Compound & Space group & Case & Functional & Remark & Result & experimental value \\
\hline
Pt2GeSi & Pm & Pd on the Pt site (site 2 of 8), 1 in 16 & r2SCAN & - & electronic DOS in a window of about ±0.4 eV centered on the Fermi energy 0.242 states/eV per atom & - \\
PdSi & P213 & - & r2SCAN & - & lattice constant a 4.844 angstrom & - \\
nickeline (NiAs) & P63/mmc & (11-20) surface, 5.4 Å film & LDA & - & electronic DOS in a window of about ±0.4 eV centered on the Fermi energy 0.643 states/eV per atom & - \\
β-Sn3N4 & - & neutral O interstitial defect, 28-atom cell & PBE & - & maximum host-atom displacement Δr_max 0.583 angstrom & - \\
MgMn & Pm-3m & - & optB88-vdW & - & electronic DOS in a window of about ±0.4 eV centered on the Fermi energy 0.964 states/eV per atom; largest local spin magnetic moment μ_spin 3.555 μ_B & - \\
Li2TaNbO6 & R3 & - & PBE & - & Debye temperature from elastic constants 506.2 K & - \\
CdGeAs2 & Aem2 & Sb substituting for Ge (site 2 of 2), 12.5% Sb & r2SCAN & - & theoretical gap between the highest occupied and lowest unoccupied levels 0.000 eV & - \\
Ga2O3 & - & slab cut parallel to the (100) plane, about 12 Å thick & SCAN & - & electron affinity χ 4.9 eV & - \\
TlGaTeSe & Ama2 & - & r2SCAN & - & lattice constant a 6.656 angstrom; b 11.93 angstrom; lattice parameter c 11.84 angstrom & - \\
beta-FeB & Pnma & - & LDA & - & electronic DOS in a window of about ±0.2 eV centered on the Fermi energy 0.827 states/eV per atom; spin polarization near the Fermi level -66.80 %; largest local spin magnetic moment μ_spin 1.304 μ_B & ordered moment 1.1 μB (for Fe, 4 K, magnetisation) \\
Na3Sb & Cmcm & Sn on the Sb site, under -1.2% of biaxial strain in the (11-20) plane, 1 in 8 & LDA & - & net spin magnetic moment per cell 0.995 μ_B; largest local spin magnetic moment μ_spin 0.569 μ_B & - \\
GeSiO4 & P-421m & (100) surface, 8.5 Å film & PW91 & - & electron affinity χ 5.3 eV & - \\
V2AlC MAX phase & P63/mmc & - & SCAN & - & electronic DOS in a window of about ±0.4 eV centered on the Fermi energy 0.525 states/eV per atom & - \\
(11-20) Li5In4 surface & P-3m1 & 4.7 Å film & r2SCAN & - & electronic DOS in a window of about ±0.2 eV centered on the Fermi energy 0.255 states/eV per atom & - \\
In2SeS & R3m & - & PBEsol+D3(BJ) & doubtful: it includes the strain energy of another functional's geometry & E_form -0.5 eV per atom & - \\
Ta2Nb3CN4 & I4/mmm & - & PET-OMat-S (machine-learned potential) & without LO-TO splitting & highest-frequency Γ mode without LO–TO splitting 680 cm^-1 & - \\
(010) InGa3P2As2 surface & Cm & 6.0 Å film & PBEsol & - & surface formation energy 0.8 J/m^2 & - \\
(010) Ti2NbN3 surface & Immm & 6.5 Å film & PBE & - & electronic DOS in a window of about ±0.2 eV centered on the Fermi energy 0.411 states/eV per atom & - \\
(100) Zn3SeTe2 surface & Imm2 & 6.3 Å film & PBEsol & - & theoretical bandgap energy 1.6 eV & - \\
(001) rock-salt KCl surface & Fm-3m & 15.6 Å film & HSE06 & - & electron affinity χ 1.0 eV & KCl (Fm-3m): electron affinity 0.4 eV \\
La-123 (Ba2LaCu3O7) & - & N on the O site (site 2 of 4), 14.3% N & PBEsol & - & electronic DOS in a window of about ±0.4 eV centered on the Fermi energy 0.421 states/eV per atom & - \\
In2Ga2AlSb5 & Cm & - & MACE-MPA-0 (machine-learned potential) & - & VRH shear modulus G 21.93 GPa; VRH-averaged elastic modulus E 56.69 GPa; ν_VRH 0.293; empirically estimated Vickers hardness 3.311 GPa; longitudinal wave velocity of the polycrystalline aggregate 3.798 km s⁻¹; v_t (polycrystal) 2.056 km s⁻¹ & - \\
VHfS4 & P2/m & sheet, 2 layers & LDA & doubtful & cleavage energy E_cl 0.3 J/m^2 & - \\
Bi2InSbS2Te4 & Pm & freestanding sheet, 1 layer & HSE06@PBE & doubtful & ionization potential (IP) 5.4 eV & - \\